Computed values

formula; space group; case; method; remark; result; measured
trigonal cesium rubidium chloride CsRbCl2; P-3m1; -; PBEsol; without LO-TO splitting; highest Γ-point phonon frequency 145 cm⁻¹; -
trigonal Pb6SSe3Te2; P3m1; -; PBEsol; -; bulk modulus 51 GPa; -
trigonal magnesium zinc oxide MgZn5O6; P3m1; -; SevenNet-l3i5 (machine-learned potential); -; E_f -1.64 eV atom⁻¹; -
hexagonal molybdenum mononitride; P6_3/mmc; -; vdW-DF2; -; volume 10.9 Å³ per atom; MoN (P63mc): volume 10.01 Å³/atom (diffraction)
trigonal GaAl2B3P6; P3m1; -; r²SCAN; doubtful: the result may have an error that comes from the set-up or the analysis; mean distance between the P site and its first-shell neighbors 2.160 Å; -
AuHg3; P63/mmc; -; PBE+D3(BJ); -; volume 21.6 Å³ per atom; -
HfZrS4; -; sheet, +2% biaxial strain in its plane; LDA; -; "E(ε) − E(0) 8.446 meV per atom; mean normal membrane stress (tension positive) 1.821 N/m"; -
Cs2RbBiF6; Fm-3m; on the lattice of Cs2RbYF6; RPBE; -; computed direct band gap 5.056 eV; -
orthorhombic intermetallic W2Ni3Co3; Amm2; -; PET-OMat-S (machine-learned potential); without LO-TO splitting; highest Γ-point phonon frequency 279 cm⁻¹; -
monoclinic molybdenum rhenium sulfide Mo3ReS8; Pm; +1.6% biaxial strain in the (001) plane; GFN1-xTB (tight binding); doubtful: it relaxed to a cell whose proportions differ from the given one's by over 8%; computed VBM–CBM gap 0.00 eV; -
orthorhombic Ta2NbCN2; Imm2; -; PET-OMat-S (machine-learned potential); -; volume 11.8 Å³ per atom; -
FePS3; C2/m; -; rev-vdW-DF2+U; -; largest single-site spin moment (m_max) 3.695 μ_B; ordered moment 4.52 μB (monoclinic layered, single crystal, for Fe, 2 K, single-crystal neutron diffraction)
rhombohedral ZnCdGeSiO6; R3; +3% uniaxial strain along [0001]; r²SCAN; -; ⟨ε⊥⟩ -0.323 %; -
BiSbSeTe2; -; freestanding sheet, -1.5% biaxial strain in its plane; PBEsol; doubtful; EA 4.27 eV; -
Pb4GeSn3; P2; +2% uniaxial strain along [001]; PBEsol; -; "density of states within about 0.2 eV of the Fermi energy 0.180 states/eV per atom; E(ε) − E(0) 1.499 meV per atom; σ_uniaxial (tensile > 0) 0.634 GPa"; -
AlB2-type tantalum diboride; P6/mmm; -; PBEsol; without LO-TO splitting; highest Γ-point phonon frequency 819 cm⁻¹; -
AgGaTe2; Aem2; -; PBEsol; -; "mass density 6.001 g/cm³; ⟨dNN⟩ 2.637 Å; lattice constant a 8.813 Å; b 8.828 Å; c-axis lattice parameter 12.31 Å"; AgGaTe2 (chalcopyrite, I-42d): density 6.08 g/cm³ (298 K)
rhombohedral PbZnSeTe; R3m; -; MACE-MPA-0 (machine-learned potential); -; volume 34.5 Å³ per atom; -
ilmenite-type manganese metastannate; -; -3% biaxial strain in the (0001) plane; PBEsol; -; total magnetic moment per atom 0.00 μB/atom; -
trigonal intermetallic Au3In2; P-3m1; -; PBEsol; -; density of states within about 0.2 eV of the Fermi energy 0.298 states/eV per atom; -
monoclinic Ga2AlNAs2; Cm; -; vdW-DF-cx; -; volume 18.8 Å³ per atom; -
monoclinic GeSiO4; C2; at 3 GPa; PBE; -; computed direct band gap 4.384 eV; -
orthorhombic MgZnSi2O6; Pmc2_1; -; LDA; -; electron effective mass m* 0.36 m_e; -
rhombohedral copper(I) gallium oxide; R3m; +1.5% biaxial strain in the (0001) plane; PBEsol; -; "lattice constant a 3.296 Å; c-axis lattice parameter 15.34 Å; mass density 5.704 g/cm³; ⟨dNN⟩ 1.910 Å; distance from copper to the closest atom in its first coordination shell 1.962 Å; longest Cu–X distance (X = first-shell neighbor) 1.962 Å"; unstrained CuGaO2 (R-3m): density 6.034 g/cm³ (X-ray)